Simulation summary

In3AlSbAs3 (space group Amm2)
functional: r²SCAN
atomic volume: 29 Å³/atom

BiInSb2Te6 (space group Pm, No. 6)
functional: r2SCAN+D3(BJ)
atomic volume: 33 Å³/atom

Pd2NiIn3 (space group P4/mmm, No. 123)
functional: GGA-PBEsol
atomic volume: 16 Å³/atom

Sr4Au4BiSb (space group P4/m, No. 83)
functional: SOGGA
atomic volume: 27 Å³/atom

Pt2Co4Ni3IrAl10 (space group Cm, No. 8)
functional: MACE-MPA-0 (machine-learned potential)
atomic volume: 13 Å³/atom

NpAsS (space group P4/nmm, No. 129)
functional: r²SCAN
atomic volume: 21 Å³/atom

Y4As3Sb (space group Cmmm, No. 65)
functional: r²SCAN
atomic volume: 26 Å³/atom

BaPt2Al2 (space group P4/nmm, No. 129)
functional: r2SCAN+SOC
atomic volume: 21 Å³/atom

PdNi5Te8 (space group F-43m)
functional: r²SCAN
atomic volume: 22 Å³/atom

Zr2CoGa3 (space group P6_3/mmc, No. 194)
functional: GGA-PBEsol
atomic volume: 16 Å³/atom

La2Ir6Zn (space group P-3m1, No. 164)
functional: r²SCAN
atomic volume: 19 Å³/atom

K4InBr5 (space group I4/m, No. 87)
functional: MACE-MPA-0 (machine-learned potential)
atomic volume: 38 Å³/atom

Sc4CSe2S (space group I-4m2, No. 119)
functional: PET-OMat-S (machine-learned potential)
atomic volume: 18 Å³/atom

ScTaGa (space group P4/nmm)
functional: r2SCAN+D3(BJ)-ATM
atomic volume: 19 Å³/atom

RhGa4 (space group P-42_1c, No. 114)
functional: SevenNet-0 (machine-learned potential)
remark: doubtful: it relaxed to a cell whose proportions differ from the given one's by over 8%
atomic volume: 17 Å³/atom

Mg8SeTe7 (space group Pmm2, No. 25)
functional: BLYP
atomic volume: 35 Å³/atom

Ir2BiO6 (space group P-31m, No. 162)
functional: MACE-MPA-0 (machine-learned potential)
remark: not the ground state
atomic volume: 13 Å³/atom

Sc5AgS8 (space group F-43m)
functional: PET-OMat-S (machine-learned potential)
atomic volume: 22 Å³/atom

Ti4Pd4Zn (space group I4/mmm, No. 139)
functional: PET-OMat-S (machine-learned potential)
atomic volume: 16 Å³/atom

Ni8CuRhAl10 (space group I4/mmm, No. 139)
functional: r²SCAN
atomic volume: 12 Å³/atom

BaVF6 (space group R-3m)
functional: r²SCAN
atomic volume: 14 Å³/atom

Mg2Cd3Se2Te3 (space group I-4m2)
functional: r2SCAN+D4
atomic volume: 32 Å³/atom

cubic strontium stannate (space group Pm-3m, No. 221)
functional: GGA-PBEsol
atomic volume: 13 Å³/atom
measured: SrSnO3 (Pnma): volume 13.07 Å³/atom (diffraction)

Sc3HfO (space group Cm, No. 8)
functional: GGA-PBEsol
atomic volume: 18 Å³/atom